Calculated properties

Sc2InN3 (space group Immm, orthorhombic)
functional: DFT (PBE)
volume: 12.0 Å³ per atom

antimony tribromide (SbBr3) (space group R-3, rhombohedral)
functional: PET-OMAD-S+D3(BJ) (machine-learned potential)
volume: 30.7 Å³ per atom
expt.: SbBr3 (P212121): volume 34.39 Å³/atom (diffraction)

C40 TaSi2 (space group P6222)
functional: DFT (PBE)
volume: 14.7 Å³ per atom
expt.: volume 14.47 Å³/atom (diffraction)

NbSeSBr2 (space group Cm, monoclinic)
functional: PET-OMAD-S+D3(BJ) (machine-learned potential)
volume: 22.5 Å³ per atom

rutile-type vanadium(II) fluoride
functional: SevenNet-l3i5 (machine-learned potential)
volume: 13.2 Å³ per atom
expt.: volume 12.44 Å³/atom (diffraction)

W12TaMo (space group P-1, triclinic)
functional: GFN1-xTB (tight binding)
volume: 16.8 Å³ per atom

HfZrGeTiO8 (space group I-4, tetragonal)
functional: MACE-MPA-0+D3(BJ) (machine-learned potential)
volume: 10.4 Å³ per atom

ScGa3O6 (space group R3, rhombohedral)
functional: DFT (PBEsol)
volume: 10.2 Å³ per atom

BST50 (BaSrTi2O6) (space group Fm-3m, cubic)
functional: DFT (PBE)
volume: 12.7 Å³ per atom

zinc blende cadmium(II) sulfide
functional: DFT (PBEsol)
volume: 24.8 Å³ per atom
expt.: volume 24.81 Å³/atom (diffraction)

AgCuZn (space group Imma)
functional: PET-OMAD-S (machine-learned potential)
volume: 15.1 Å³ per atom

YAl3N4 (space group Cmmm)
functional: PET-OMat-S (machine-learned potential)
volume: 10.1 Å³ per atom

PdSn4 (space group Ccce, orthorhombic)
functional: DFT (PBE)
volume: 24.8 Å³ per atom
expt.: volume 23.55 Å³/atom (diffraction)

AgPtGa8 (space group C222, orthorhombic)
functional: PET-OMat-S (machine-learned potential)
volume: 18.9 Å³ per atom

Ni3Fe (space group I4/mmm, tetragonal)
functional: DFT-LDA
volume: 10.2 Å³ per atom
expt.: Ni3Fe (Pm-3m): volume 11.14 Å³/atom (diffraction)

TiGe2O6 (space group C2, monoclinic)
functional: SevenNet-l3i5+D3(BJ) (machine-learned potential)
volume: 15.1 Å³ per atom

HfZrSi2O8 (space group I-4, tetragonal)
functional: DFT (PBE)
volume: 10.0 Å³ per atom

SnSSe (space group P3m1, trigonal)
functional: PBE+D3(BJ)
volume: 24.1 Å³ per atom

Al4Sb3P (space group P-43m, cubic)
functional: PET-OMat-S (machine-learned potential)
volume: 27.6 Å³ per atom

SrPbRu2O6 (space group I-42m, tetragonal)
functional: SevenNet-0 (machine-learned potential)
volume: 12.6 Å³ per atom

BeZnSnGeP4 (space group I-4, tetragonal)
functional: PET-OMAD-S (machine-learned potential)
volume: 19.6 Å³ per atom

AlGa3P2As2 (space group Fmm2, orthorhombic)
functional: DFT (PBE)
volume: 22.2 Å³ per atom

zirconium(IV) chloride (ZrCl4) (space group P2/c, monoclinic)
functional: PBE+D3(BJ)
remark: doubtful
volume: 27.2 Å³ per atom
expt.: volume 27.82 Å³/atom (diffraction)

ZrHf2C3 (space group C2/m, monoclinic)
functional: MACE-MPA-0 (machine-learned potential)
volume: 12.8 Å³ per atom